LaBi3Ge3Se9S3 (R3c) was studied in r²SCAN, where its r2SCAN Boltzmann-transport lattice thermal conductivity κl along the best-conducting direction at 300 K equals 0.40 W m-1 K-1.
Within r²SCAN, DyCuCd (P-62m, hexagonal) is found to have an intraband plasma energy at the r2SCAN level of 4.27 eV, a r2SCAN resistivity of a square wire of width 8 nm at 300 K of 21.2 micro-ohm cm, a phonon contribution to the resistivity at 77 K (Ziman formula, r2SCAN meta-GGA) of 4.90 micro-ohm cm, a Drude relaxation time at 300 K (r2SCAN) of 11.1 fs, a r2SCAN phonon-limited TCR at 300 K of 0.346 % per K and a r2SCAN electrical resistivity anisotropy ratio (max/min) of 1.77.
Within r²SCAN, Pt3P3S3Cl (Cc, monoclinic) is found to have a modulus of elasticity in shear of 26 GPa and a Young's modulus E of 65 GPa.
Within r²SCAN, alpha-Hg2MoO4 is found to have a density of 8.10 g cm⁻³, a ΔE vs. competing phases of -27 meV per atom and a cohesive energy Ec of 3.94 eV/atom.
AlSiP (P3m1, trigonal) was studied in DD-r2SCANH, where its calculated Eg equals 1.42 eV.
Within a fit to the RPA's screening (on r2SCAN's bands), Sc4TaNb3O16 (Pmm2, orthorhombic) is found to have a reciprocal screening length of 1.41 Å⁻¹.
the (100) orthorhombic Ca2Si surface (Pnma, orthorhombic) was studied in r²SCAN, where its surface energy equals 0.75 J/m2.
Within r2SCAN+rVV10, ZnBeTe2 (I-42d, tetragonal) is found to have a bulk modulus B of 57 GPa.
Within AMSET without the carriers' screening of phonons (r2SCAN's bands fitted to HSE06's, with spin-orbit coupling), Au3TaTe4 (P-43m) (temperature: 900, bands: hse06, carriers: electrons, doping: 19) is found to have an n-type carrier mobility at 900 K computed with AMSET of 4 cm² V⁻¹ s⁻¹, an electron mobility μe at 900 K along the second-highest-mobility axis (AMSET) of 4 cm² V⁻¹ s⁻¹, a POP share of the total electron scattering rate at 900 K (pure crystal) of 86 %, an electron POP scattering rate at 900 K (undoped crystal) of 120.3 per ps, an electron mobility at n = 10¹⁹ cm⁻³ and 900 K (AMSET) of 3 cm² V⁻¹ s⁻¹ and an AMSET n-type conductivity at 900 K for n = 10¹⁹ cm⁻³ of 4 S/cm.
WSeS (P-3m1) was studied in HSE, where its calculated Eg equals 1.17 eV. Experimentally, WSeS (P3m1) has an optical gap of 1.84 eV (film, 1 layer, photoluminescence band centre).
Within r²SCAN, the (100) surface of Ga2TaNb3O12 (C2/m) is found to have a vacuum work function of 4.08 eV.
The (011) surface of La13Bi11O24Se12 (Amm2) was studied in r²SCAN, where its surface energy equals 0.78 J/m2.
HgZn2Sb3 (P21/c) was studied in r²SCAN, where its modulus of elasticity in shear equals 24 GPa and its Young's modulus E equals 62 GPa.
Within r2SCAN+U, the (11-26) NiZr(BO3)2 surface (R-3, rhombohedral) is found to have a surface energy of 1.11 J/m2.
In2SnO5 (Cmcm, orthorhombic) was studied in r²SCAN, where its net magnetization equals 0.00 μ_B/atom.
Within Boltzmann equation in r2SCAN+rVV10, SnONH (P2_1/m, monoclinic) (temperature: 300) is found to have an average κL at 300 K (BTE, r2SCAN) of 34.38 W m-1 K-1, a κ_lat along the lowest-conductivity axis (T = 300 K, r2SCAN+rVV10) of 9.47 W m-1 K-1, a highest-to-lowest directional ratio of lattice thermal conductivity κl at 300 K obtained by solving the BTE with r2SCAN force constants of 5.20, a mean relative phonon linewidth at 300 K (dispersion-corrected r2SCAN) of 1.1 % and a wave-like tunneling fraction of the lattice thermal conductivity at 300 K from the Boltzmann transport equation with r2SCAN of 0.60 %.
Within r²SCAN, GeSi2O6 (P2_12_12_1, orthorhombic) is found to have a modulus of elasticity in shear of 35 GPa and a Young's modulus E of 62 GPa.
Y3Cu2O6 (I4/mmm, tetragonal) was studied in r²SCAN, where its net magnetization equals 0.00 μ_B/atom.
Na2Li2Ba5Pb2Sb4 (P-3m1, trigonal) was studied in r²SCAN, where its net magnetization equals 0.00 μ_B/atom.
Within r2SCAN+rVV10, Ba3LaZr2Ti2N8 (P4mm, tetragonal) is found to have a lowest principal plasma energy of 1.90 eV, an intermediate principal plasma energy normalized to the largest of 1, a solar absorptance αs (flat surface) of 75 %, a visible light transmission (VLT) at 10 nm film thickness of 73 %, a plasmonic quality factor −ε1/ε2 at 1550 nm of 1.51 and a reflectivity at 1550 nm of 53 %.
spinel Sn2GeN4 was studied in r²SCAN, where its heat of formation equals 0.11 eV/atom.
Ti4MoN4 (I4/m, tetragonal) (spin-orbit: if heavy) was studied in r²SCAN, where its 300 K resistivity of 8-nm-wide square nanowires from r2SCAN, corrected for spin-orbit interaction where applicable equals 38.8 micro-ohm cm.
Within r²SCAN, Ca3BSb (Pm-3m) is found to have a V/N of 27.1 Å³ per atom.
Zr4CN3 (P-3m1) was studied in r²SCAN, where its net magnetization equals 0.00 μ_B/atom.